First-principles data

In the lab, unstrained Au (Fm-3m) shows a plasma energy of 9 eV (approximate, Drude plasma energy). According to DFT-PBEsol, gold (+3% biaxial strain in the (110) plane) has a mean density of states in a window of roughly ±0.2 eV centred on EF of 0.289 states/eV per atom, an avg. Fermi velocity vF of 13.34 10⁵ m/s, a direction-averaged Drude plasma frequency of 8.818 eV, a direction-averaged resistivity scaling figure of merit (ρ0λ) of 8.530 10⁻¹⁶ Ω m² and an average in-plane stress (tensile positive) of 5.795 GPa.
According to DFT (r2SCAN), rhombohedral HfNbSi2 (R-3m) has a mean density of states in a window of roughly ±0.2 eV centred on EF of 0.541 states/eV per atom, an avg. Fermi velocity vF of 4.158 10⁵ m/s, an arithmetic mean of the Voigt and Reuss shear moduli of 61.30 GPa, a Young's modulus E in the Hill approximation of 160.1 GPa, a C11 of 216.8 GPa and a C12 of 78.59 GPa.
At the revPBE level, trigonal ZrTaCN (P3m1) shows a mean density of states in a window of roughly ±0.2 eV centred on EF of 0.220 states/eV per atom and an avg. Fermi velocity vF of 4.895 10⁵ m/s.
Experiment gives Ta (Im-3m) a plasma energy of 7.2 eV (295 K, Drude fit). According to DFT (r2SCAN), cubic elemental tantalum (Im-3m) has a mean density of states in a window of roughly ±0.2 eV centred on EF of 1.252 states/eV per atom, an avg. Fermi velocity vF of 6.194 10⁵ m/s, a direction-averaged Drude plasma frequency of 8.871 eV and a direction-averaged resistivity scaling figure of merit (ρ0λ) of 4.322 10⁻¹⁶ Ω m².
At the WC level, hexagonal Ti2AlN (P6_3/mmc) (+1.2% biaxial strain in the (0001) plane) shows a mean density of states in a window of roughly ±0.2 eV centred on EF of 0.468 states/eV per atom, a strain-induced change in total energy of 3.504 meV atom⁻¹ and an average in-plane stress (tensile positive) of 3.912 GPa.
According to PW91, Zr (Fm-3m) has a mean density of states in a window of roughly ±0.2 eV centred on EF of 1.421 states/eV per atom and an avg. Fermi velocity vF of 5.110 10⁵ m/s.
According to DFT-PBEsol, SiC (P63/mmc) has a mean density of states in a window of roughly ±0.2 eV centred on EF of 0.114 states/eV per atom and an energy difference ΔE with respect to the wurtzite phase of 703.7 meV atom⁻¹.
According to DFT (LDA), Heusler ScNi2Al has a mean density of states in a window of roughly ±0.2 eV centred on EF of 0.555 states/eV per atom and an avg. Fermi velocity vF of 5.052 10⁵ m/s.
According to DFT (LDA), Au2AgSn (P-6m2) has a mean density of states in a window of roughly ±0.2 eV centred on EF of 0.494 states/eV per atom and an avg. Fermi velocity vF of 7.835 10⁵ m/s.
At the DFT (r2SCAN) level, cubic WRe (Pm-3m) shows a mean density of states in a window of roughly ±0.2 eV centred on EF of 0.810 states/eV per atom.
According to DFT-PBEsol, cubic AuAgIn (F-43m) has a mean density of states in a window of roughly ±0.2 eV centred on EF of 0.389 states/eV per atom, an avg. Fermi velocity vF of 11.27 10⁵ m/s, an arithmetic mean of the Voigt and Reuss shear moduli of 1.80 GPa, a Young's modulus E in the Hill approximation of 5.36 GPa, a C11 of 90.78 GPa and a C12 of 87.78 GPa.
At the DFT (r2SCAN) level, trigonal CaZn2Sb2 (P-3m1) (+2% biaxial strain in the (0001) plane) (remark: doubtful) shows a mean density of states in a window of roughly ±0.2 eV centred on EF of 0.027 states/eV per atom.
At the DFT-PBE level, tetragonal WMoN (I-4m2) (on the lattice of WMoC) shows a mean density of states in a window of roughly ±0.2 eV centred on EF of 0.656 states/eV per atom.
Experiment gives MgAg (Pm-3m) a C11 of 85.35 GPa (beta', single crystal, 200 K) and a C12 of 59.3 GPa (beta', single crystal, 77 K). According to DFT-PBEsol, B2 MgAg (Pm-3m) has a mean density of states in a window of roughly ±0.2 eV centred on EF of 0.274 states/eV per atom, an avg. Fermi velocity vF of 13.28 10⁵ m/s, an arithmetic mean of the Voigt and Reuss shear moduli of 30.48 GPa, a Young's modulus E in the Hill approximation of 80.40 GPa, a C11 of 89.57 GPa and a C12 of 66.18 GPa.
According to DFT-PBEsol, L12 ZrIr3 (Pm-3m) has a mean density of states in a window of roughly ±0.2 eV centred on EF of 0.690 states/eV per atom, an avg. Fermi velocity vF of 5.218 10⁵ m/s, an arithmetic mean of the Voigt and Reuss shear moduli of 166.9 GPa, a Young's modulus E in the Hill approximation of 422.2 GPa, a C11 of 446.0 GPa and a C12 of 225.6 GPa.
At the DFT-PBE level, Cu3Au-type Ag3Au shows a mean density of states in a window of roughly ±0.2 eV centred on EF of 0.260 states/eV per atom and an avg. Fermi velocity vF of 10.85 10⁵ m/s.